DFT results

MgZn4Se4Te [Imm2]
functional: TM
remark: doubtful: it includes the strain energy of another functional's geometry
ΔH_f: -0.65 eV atom⁻¹

SrGa2Te4 [I422]
functional: DFT (PBEsol)
remark: doubtful: the gap is so narrow that the bands may be crossed or inverted
theoretical energy gap: 0.05 eV
experiment: SrGa2Te4 (I4/mcm): band gap = 0.93 eV (powder, 295 K, diffuse reflectance)

TaCuAl [Imma]
functional: optB86b-vdW
remark: doubtful: it includes the strain energy of another functional's geometry
ΔH_f: -0.26 eV atom⁻¹

BeHg4Se5 [I-4]
functional: PET-OMat-S+D3(BJ) (machine-learned potential)
bulk modulus K: 53 GPa

PtAl5 [I4/mcm]
functional: r2SCAN+SOC
average volume per atom: 16.8 Å³/atom

LuCd2 [P6/mmm]
functional: HSE06 hybrid DFT
theoretical energy gap: 0.00 eV

Ti2CuAl3 [R-3m], +2.25% biaxial strain in the (11-20) plane
functional: HSE06 hybrid DFT
magnetic moment per atom: 0.32 Bohr magnetons per atom

BaSrTiTe4 [P2_1/m]
functional: r2SCAN meta-GGA
ΔH_f: -1.49 eV atom⁻¹

SrMgS2O8 [R-3], +3% biaxial strain in the (0001) plane
functional: HISS
lowest zone-center optical phonon frequency (negative if imaginary): 67.52 1/cm

TiPtGe [P-6m2]
functional: DFT (PBEsol)
elastic stiffness constant C33: 253.2 GPa
elastic stiffness constant C44: 71.61 GPa
Poisson's ratio (Voigt–Reuss–Hill average): 0.331
speed of sound (longitudinal, polycrystalline): 4.920 km s⁻¹
transverse wave speed c_T in a polycrystalline solid: 2.472 km s⁻¹
Θ_D (elastic): 334.1 K

Co2Ir2Ni [Cm]
functional: r2SCAN meta-GGA
average volume per atom: 12.4 Å³/atom

L12 PtCu3
functional: DFT (PBEsol)
intrinsic resistivity at 300 K: 3.4 μΩ-cm
experiment: resistivity = 2.7 μΩ cm (298 K, ordered, phonon part only)